First-principles data

| Crystal | Symmetry | Case | Method | Remark | Result | measured |
|---|---|---|---|---|---|---|
| InAlSe2 | Cc | As substituting for Se (site 2 of 2), 1 in 16 | HSE06 | - | theoretical width of the largest electronic gap close to EF 0.628 eV | - |
| rutile SnO2 | P42/mnm | Pd substituting for Sn, 6.25% Pd | DD-RSH-CAM | - | theoretical width of the largest electronic gap close to EF 4.672 eV; theoretical highest occupied to lowest unoccupied eigenvalue gap 4.672 eV | undoped SnO2 (P42/mnm): band gap = 3.6 eV (300 K, optical) |
| SrTa4O11 | P6_322, #182 | Mo replacing Ta (site 2 of 2), site fraction 1/8 | HSE06 | - | theoretical width of the largest electronic gap close to EF 2.420 eV; theoretical highest occupied to lowest unoccupied eigenvalue gap 2.420 eV; net spin magnetisation per cell 1 Bohr magnetons | - |
| gallia | R3m, #160 | neutral vacancy on the O sublattice (site 3 of 3), calculated in a cell of 35 atoms | HSE06 | - | theoretical width of the largest electronic gap close to EF 2.267 eV; theoretical highest occupied to lowest unoccupied eigenvalue gap 1.798 eV | undoped Ga2O3 (C2/m): band gap = 4.9 eV (direct) |
| MgPb4S5 | C2/m, #12 | - | LDA | - | theoretical width of the largest electronic gap close to EF 0.290 eV; theoretical highest occupied to lowest unoccupied eigenvalue gap 0.290 eV | - |
| scheelite-type scandium orthovanadate | I4_1/a, #88 | W replacing vanadium, site fraction 1/8 | HSE06 | doubtful | theoretical width of the largest electronic gap close to EF 2.057 eV | undoped ScVO4 (I41/amd): optical gap = 3.49 eV (77 K, lowest band of the luminescence excitation spectrum) |
| ordered ReS0.5Se1.5 | P-1, #2 | - | r²SCAN+D3(BJ)-ATM | - | theoretical width of the largest electronic gap close to EF 1.218 eV; theoretical highest occupied to lowest unoccupied eigenvalue gap 1.218 eV | - |
| TiSiC2 | P-4m2 | B substituting for C, 1 in 16 | DSH | - | theoretical width of the largest electronic gap close to EF 1.460 eV; theoretical highest occupied to lowest unoccupied eigenvalue gap 1.460 eV; net spin magnetisation per cell 1 Bohr magnetons; largest on-site spin moment 0.313 Bohr magnetons | - |
| sodium thiocarbonate | C2/c, #15 | Zn replacing Na, site fraction 1/12 | PBEsol | - | theoretical width of the largest electronic gap close to EF 1.069 eV; theoretical highest occupied to lowest unoccupied eigenvalue gap 0.000 eV | - |
| RaGa2SiSe6 | P1 | - | HSE06 | - | theoretical width of the largest electronic gap close to EF 3.192 eV; theoretical highest occupied to lowest unoccupied eigenvalue gap 3.192 eV | - |
| InGa2AlP4 | Amm2 | neutral Al-on-In antisite (site 1 of 2), 32-atom cell | DD-r²SCANH | - | theoretical width of the largest electronic gap close to EF 2.256 eV; theoretical highest occupied to lowest unoccupied eigenvalue gap 2.256 eV | - |
| HfSn4Se10 | P-3m1, #164 | - | rev-vdW-DF2 | - | theoretical width of the largest electronic gap close to EF 0.352 eV; theoretical highest occupied to lowest unoccupied eigenvalue gap 0.352 eV | - |
| monoclinic gallium sesquisulfide | - | - | BEEF-vdW | - | theoretical width of the largest electronic gap close to EF 1.943 eV; theoretical highest occupied to lowest unoccupied eigenvalue gap 1.943 eV | band gap = 3.2 eV |
| CuHfNS | R-3m | Se substituting for S, 1 in 8 | DD-PBE0 | - | theoretical width of the largest electronic gap close to EF 1.490 eV; theoretical highest occupied to lowest unoccupied eigenvalue gap 1.490 eV | - |
| Sn2BiSb3Te8 | Cm, #8 | - | HSE06 | - | theoretical width of the largest electronic gap close to EF 0.605 eV; theoretical highest occupied to lowest unoccupied eigenvalue gap 0.605 eV | - |
| orthorhombic cadmium diphosphide | - | Hg replacing Cd, site fraction 1/8 | r2SCAN | - | theoretical width of the largest electronic gap close to EF 1.593 eV; theoretical highest occupied to lowest unoccupied eigenvalue gap 1.593 eV | undoped CdP2 (P43212): band gap = 2.02 eV (single crystal, 293 K) |